DFT results

## LiCdBi (space group No. 216)
r2SCAN meta-GGA results
enthalpy of formation: -0.3 eV atom⁻¹

## In(NO3)2F (space group P-1)
r²SCAN+rVV10 results
enthalpy of formation: -0.9 eV atom⁻¹

## CaPt2Si2 (space group I4/mmm)
r2SCAN meta-GGA results
enthalpy of formation: -1.0 eV atom⁻¹

## Mg$_{2}$Pt (space group No. 225)
r2SCAN meta-GGA results
enthalpy of formation: -0.7 eV atom⁻¹
observed: Mg2Pt (I4/mcm): formation enthalpy = -196 kJ/mol, or -0.676 eV per atom (at 298 K, by solution calorimetry)

## SrMgIn$_{8}$ (space group No. 83)
GGA-PBEsol results
enthalpy of formation: -0.1 eV atom⁻¹

## TiBeB (space group Imma)
r²SCAN+rVV10 results
enthalpy of formation: -0.7 eV atom⁻¹

## Na$_{2}$ThTi$_{3}$O$_{9}$ (space group No. 62)
r2SCAN meta-GGA results
enthalpy of formation: -3.3 eV atom⁻¹

## Cs$_{4}$HgS$_{2}$ (space group No. 156)
r²SCAN+rVV10 results
enthalpy of formation: -1.0 eV atom⁻¹

## K$_{2}$(BF$_{4}$)F (space group No. 12), no spin
r²SCAN+rVV10 results
enthalpy of formation: -3.1 eV atom⁻¹

## Ca2H2Te (space group I4/mmm)
r²SCAN+rVV10 results
enthalpy of formation: -1.2 eV atom⁻¹

## PdSeO$_{4}$ (space group No. 15)
r²SCAN+rVV10 results
enthalpy of formation: -0.6 eV atom⁻¹

## LiPaN$_{2}$ (space group No. 141)
r2SCAN meta-GGA results
enthalpy of formation: -1.6 eV atom⁻¹